[GGA-PBE] Cu2SnPd [P-6m2]: density = 8.401 g/cm3, average nearest-neighbor distance = 2.523 Å, cell length a = 4.051 Å, c-axis length = 4.898 Å, ⟨dNN⟩ (Pd site, 6-fold coordination) = 2.630 Å
[DFT-LDA] Al3P2As [P3m1]: B0 = 85 GPa
[HSE] ScTaCl8 [P2], +1% biaxial strain in the (001) plane: calculated bandgap energy = 3.16 eV
[GGA-PBEsol] GeSi2 [Imm2], under biaxial strain of +0.8% in the (001) plane: cell length a = 3.928 Å, length of lattice vector b = 11.77 Å, c-axis length = 5.462 Å, density = 3.389 g/cm3, average nearest-neighbor distance = 2.375 Å, min. Si–1NN distance = 2.358 Å
[r²SCAN] CsCl-type CsI [Pm-3m], at 1.5 GPa: calculated min. direct gap = 4.576 eV; vs experiment: CsI (Pm-3m) at ambient pressure: band gap 6.4 eV (host lattice of activated phosphor)
[GGA-PBE] NbWO4 [Cmmm], under biaxial strain of +3% in the (001) plane: maximum first-shell Nb–neighbour separation r_max = 2.117 Å, out-of-plane strain ε⊥ for the (001) orientation = -1.859 %
[rigid-ion Morse (force field)] ZrSi3O8 [Fmm2], +3% biaxial strain in the (100) plane: strain-induced change in total energy = 15.73 meV atom⁻¹, average of the two in-plane principal stresses (tension taken as positive) = 4.067 GPa
[DFT-LDA] Pt3CoSi4 [P2_1/m], under biaxial strain of +1% in the (010) plane: average DOS within approximately ±0.4 eV of the Fermi level = 0.257 states/eV per atom, strain-induced change in total energy = 2.295 meV atom⁻¹, average of the two in-plane principal stresses (tension taken as positive) = 2.458 GPa
[optB88-vdW] Sr2TiBiO6 [P4/mmm]: ΔHf = -2.71 eV/atom
[GGA-PBEsol] ScY3O6 [P-3m1]: ΔHf = -3.45 eV/atom
[GLLB-SC] ordered W0.75Mo0.25Te2 [Pmm2]: calculated bandgap energy = 1.15 eV
[DFT-LDA] Sr2Br3I [P-6m2], +2.25% biaxial strain in the (10-10) plane: c-axis length = 12.18 Å, density = 3.234 g/cm3, average nearest-neighbor distance = 2.977 Å, min. Br–1NN distance = 2.926 Å, maximum first-shell Br–neighbour separation r_max = 2.972 Å, out-of-plane strain ε⊥ for the (10-10) orientation = -2.308 %
[HSE06@PBE] SnS2 [I-42d]: calculated min. direct gap = 2.580 eV; vs experiment: SnS2 (CdI2 type (C6), P-3m1): smallest direct gap 2.88 eV (direct transition, optical absorption)
[GGA-PBEsol] ZrTiSiGe [Pm]: cell volume per atom = 16.5 A^3/atom
[BLYP] Al2Ag3In3 [P-6m2], cell parameters taken from Mg2Ag3In3: average DOS within approximately ±0.2 eV of the Fermi level = 0.411 states/eV per atom
[HSE06@PBE] Cs6OBr4 [R-3c]: calculated bandgap energy = 3.47 eV
[SevenNet-0 (machine-learned potential)] delafossite YCuO2 [R-3m], ε_[0001] = +1%, uniaxial: cell volume per atom = 15.8 A^3/atom
[LAK] LaAgV2O6 [P4/mmm], at 8 GPa (remark: doubtful): DOS spin polarization near EF = 99.84 %
[rSCAN] CaF2-type CoSi2: cell volume per atom = 12.5 A^3/atom; vs experiment: volume 12.87 Å³/atom (diffraction)
[DFT-LDA] LiFeH4 [Cmmm]: net magnetization = 0.29 μ_B/atom
[GFN1-xTB (tight binding)] Ga2Al2BP5 [R3m], ε_[11-20] = -3%, uniaxial: cell volume per atom = 19.7 A^3/atom
[DFT-LDA] HfTaO4 [R-3m]: average DOS within approximately ±0.2 eV of the Fermi level = 0.864 states/eV per atom
[HSE06@PBE] Li2TaNbO6 [R-3], ε_[0001] = -1.2%, uniaxial: calculated min. direct gap = 4.917 eV
[GGA-PBEsol] α-PbO2 [Pbcn], -1% biaxial strain in the (100) plane: calculated bandgap energy = 0.00 eV; vs experiment: unstrained PbO2 (β, P42/mnm): optical gap 1.7 eV